First-principles data

[rev-vdW-DF2] trigonal TiSnS4 (P-3m1): cell volume per atom = 21.0 Å3/atom
[PET-OMat-S (machine-learned potential)] CdCrSeTe (R3m): cell volume per atom = 29.7 Å3/atom
[rigid-ion Morse (force field)] MgCoO2 (Pmmm), +1% biaxial strain in the (100) plane: cell volume per atom = 9.7 Å3/atom
[PBE] CuPt-type In0.5Ga0.5As: cell volume per atom = 26.7 Å3/atom
[PBEsol] hexagonal La2O3 (P-3m1), +1% uniaxial strain along [11-20]: cell volume per atom = 16.0 Å3/atom [observed: unstrained La2O3 (Ia-3): volume 18.62 Å³/atom (diffraction)]
[MACE-MPA-0 (machine-learned potential)] trigonal GaBN2 (P3m1): cell volume per atom = 8.7 Å3/atom
[PBEsol] tetragonal Y2AgCuCl8 (P-4): cell volume per atom = 26.0 Å3/atom
[PBE+D3(BJ)] hexagonal TiMo3S8 (P-6m2), (0001) biaxial strain, ε = -3%: cell volume per atom = 16.6 Å3/atom